Calculated properties

r2SCAN+D3(BJ) run on 1T-vanadium ditelluride (space group P-3m1), -3% biaxial strain in the (0001) plane finished: volume = 25.5 Å³/atom; vs measured: unstrained VTe2 (C2/m): volume = 24.47 Å³/atom (diffraction)
r2SCAN run on SnKH (space group Ama2) finished: formation energy = -0.25 eV/atom
HSE06 run on Os2B3 (space group P6_3/mmc) finished: density of states within about 0.2 eV of the Fermi level = 0.123 states/eV per atom
r2SCAN run on Ca2BaSiO5 (space group P-42m) finished: highest zone-centre vibration of the computed cell = 921.5 cm⁻¹